First-principles data

Calculations on Ca2ZnN2 (space group I4/mmm) with HSE06@PBE yield a computed Eg of 1.8 eV. When Ca2ZnN2 (I4/mmm) is measured, the band gap is 1.6 eV (crystalline Ca2ZnN2, powder). With PBE+D3(BJ), we obtain for brucite (MgH2O2) an arithmetic mean of the Voigt and Reuss shear moduli of 43.34 GPa, an E_Hill of 103.8 GPa, an elastic stiffness c11 of 166.2 GPa, an elastic stiffness c12 of 46.48 GPa and an elastic stiffness c13 of 14.52 GPa. When MgH2O2 (P-3m1) is measured, the shear modulus is 35.8 GPa (Brillouin elastic constants), the C11 is 156.7 GPa (brucite, trigonal, single crystal, 300 K, Brillouin scattering), the C12 is 44.4 GPa (brucite (CdI2-type, trigonal), single crystal, 300 K, Brillouin spectroscopy) and the C13 is 12 GPa (brucite, trigonal, single crystal, 300 K, Brillouin scattering). With r2SCAN, we obtain for CsCl-type cobalt aluminide a room-temperature resistivity of 3 micro-ohm cm. Experiment gives it a resistivity of 16.6 μΩ cm. Calculations on delafossite silver indium oxide (4 GPa) with LDA yield a computed Eg of 0.3 eV. As measured, AgInO2 (3-layer polytype, R-3m) at ambient pressure has a band gap of 2.1 eV (powder, diffuse reflectance). With r2SCAN, we obtain for ordered Ga0.5Al0.5N (space group P3m1) (-1% biaxial strain parallel to (11-20)) a hole conductivity effective mass (directional harmonic mean) of 0.697 m0, a strain energy of 3.079 meV atom⁻¹ and an avg. in-plane stress (+ = tension) of -4.325 GPa. With LDA, we obtain for NbCo2Al (space group P4/mmm) an atomic volume of 12 A^3/atom. Calculations on KHgAs (space group P63/mmc) with PBEsol yield an atomic volume of 30 A^3/atom. In the lab, it shows a volume of 29.24 Å³/atom (diffraction). Calculations on hexagonal lithium phosphide (space group P63/mmc) (+2% biaxial strain parallel to (0001)) with PBEsol+D3 yield an atomic volume of 15 A^3/atom. Experiment gives unstrained Li3P (P63/mmc) a volume of 14.63 Å³/atom (167 K, diffraction). With PET-OMAD-S (machine-learned potential), we obtain for β-tin silicon (space group I41/amd) an arithmetic mean of the Voigt and Reuss shear moduli of 46.22 GPa, an E_Hill of 121.8 GPa, an elastic stiffness c11 of 160.2 GPa, an elastic stiffness c12 of 118.8 GPa, an elastic stiffness c13 of 71.46 GPa and an elastic stiffness c33 of 165.9 GPa. In the lab, Si (Fd-3m) shows a shear modulus of 66.2 GPa and a Young's modulus of 179 GPa. Calculations on half-Heusler ScPdSb (6 GPa) with optB88-vdW yield a computed Eg of 0.3 eV. Experimentally, ScPdSb (F-43m) at ambient pressure has a band gap of 0.23 eV. With PBE, we obtain for GeSiO4 (space group I-4) a computed Eg of 4.6 eV. Calculations on ZrScN2 (space group P4/mmm) with PBE yield an atomic volume of 12 A^3/atom. With PET-OMAD-S (machine-learned potential), we obtain for AuCu3-type YIn3 (space group Pm-3m) an atomic volume of 24 A^3/atom. When it is measured, the volume is 24.33 Å³/atom (diffraction). Calculations on rock-salt hafnium carbide (space group Fm-3m) (4 GPa) with PET-OMAD-S (machine-learned potential) yield an arithmetic mean of the Voigt and Reuss shear moduli of 168.2 GPa, an E_Hill of 411.4 GPa, an elastic stiffness c11 of 554.9 GPa, an elastic stiffness c12 of 93.53 GPa, an elastic stiffness c44 of 135.9 GPa and a Poisson's ratio from the Hill-averaged bulk and shear moduli of 0.223. As measured, HfC (B1 NaCl, Fm-3m) at ambient pressure has a C11 of 500 GPa (298 K), a C12 of 114 GPa (298 K) and a C44 of 180 GPa (298 K). As measured, HfC (Fm-3m) at ambient pressure has a shear modulus of 186 GPa (average shear modulus). As measured, HfC (rock salt, Fm-3m) at ambient pressure has a Young's modulus of 424 GPa and a Poisson's ratio of 0.17. With r2SCAN, we obtain for VZrTiN3 (space group I4mm) (at the lattice parameters of HfZrTiN3) a magnetization M of 0.4 μ_B/atom. Calculations on AlBP2 (space group P-4m2) (15 GPa) with r2SCAN yield a hole conductivity effective mass (directional harmonic mean) of 0.315 m0.